First-principles data

At the DFT (PBEsol) level, Ti3Fe2Co2Sn (R-3m) shows a largest atomic magnetic moment of 0.79 μB, a J_s of 0.22 T, a spin polarization ratio at the Fermi energy (absolute value) of 100 % and a ferromagnetic stabilization energy relative to the lowest competing magnetic order of 7 meV per magnetic atom.
When Ag2BaGeSe4 (I222) is measured, the density is 5.821 g/cm³ (orthorhombic, X-ray density). According to r²SCAN+rVV10, Ag2BaGeSe4 (I222) has a D_calc of 5.84 g cm⁻³, a formation energy with respect to competing phases of -22 meV/atom and an E_coh of 3.77 eV atom⁻¹.
Measurements on BiCuS2 (Pnma) find a volume of 21.81 Å³/atom (diffraction). At the DFT (r2SCAN) level, BiCuS2 (P3m1) shows a volume per atom of 21.6 A^3/atom.
At the DFT (r2SCAN) level, Ba2AcNbO6 (Fm-3m) shows a calculated band gap of 3.52 eV.
At the DFT (PBE) level, La3TiVN6 (I4mm) (ISPIN = 1) shows a K_0 of 149 GPa.
At the DD-r²SCANH with spin-orbit coupling level, Y4Hf3O12 (P-1) shows a DD-r²SCANH direct–fundamental gap difference E_g,dir − E_g of 0.02 eV.
According to DFT (r2SCAN), ScIr3B4 (P63/m) has a formation energy from the elements of -0.63 eV atom⁻¹.
According to r²SCAN+U, Cr2VMoO8 (P1) has a magnetic moment per atom of 0.00 μB per atom.
At the DFT (r2SCAN) level, La4Pt3Ge4 (C2/m) shows a magnetic moment per atom of 0.00 μB per atom.
At the G0W0@r²SCAN level, Li5GaO4 (Pmmn) (start: r²SCAN) shows a smallest direct energy gap from single-shot GW with r²SCAN orbitals and eigenvalues of 7.06 eV and a smallest vertical gap minus band gap by single-shot GW on r2SCAN orbitals of 0.00 eV.
According to DFT (r2SCAN), Ca5Mg4In (R-3m) has a volume per atom of 30.4 A^3/atom.
At the DD-r²SCANH level, normal spinel Mg2TiO4 shows a DD-r²SCANH direct–fundamental gap difference E_g,dir − E_g of 0.00 eV.
According to DFT (r2SCAN), CsTlAl2O4 (R3) has a magnetic moment per atom of 0.00 μB per atom.
At the r²SCAN+U level, Cs3Cr2Cl9 (R3m) shows a calculated direct band gap of 2.82 eV.
At the r²SCAN+rVV10 level, BeTi2N3 (P2/m) shows a D_calc of 4.49 g cm⁻³, an E_coh of 6.32 eV atom⁻¹ and a density of states at the Fermi energy of 0.256 per eV per atom.
Experimentally, Tl2TeCl6 (Fm-3m) has a volume of 28.68 Å³/atom (diffraction). According to r²SCAN+rVV10, Tl2TeCl6 (P21/c) has a volume per atom of 28.1 A^3/atom.
At the DFT (PBEsol) level, NaMg2Cd2P3 (R-3m) shows a volume per atom of 21.5 A^3/atom.
According to r²SCAN+rVV10, FeCrBr6 (R3) has a calculated direct band gap of 1.22 eV.
According to r²SCAN+D4, P2S2I4 (C2/m) has a D_calc of 3.33 g cm⁻³ and a formation energy with respect to competing phases of 34 meV/atom.
According to DFT (r2SCAN), Zr10Pb3Bi5 (P-62m) has a volume per atom of 23.6 A^3/atom.
According to PBEsol+U+V (U and V by linear response), CoFeSiO4 (Imma) (element: Fe) has a maximum local magnetic moment (PBEsol+U+V) of 3.47 μB.
At the DFT (PBE) level, SrZn2P2 (P-3m1) shows a magnetic moment per atom of 0.00 μB per atom.
At the a learned potential level, LiLuSiSe4 (Pmn21) shows an energy difference E_alt − E_crystal for the most stable alternative structure found by a search (both relaxed solely with a machine-learning potential) of -165 meV/atom.
According to r²SCAN+rVV10, Tl3TiTe5 (P63/mcm) has a volume per atom of 31.2 A^3/atom.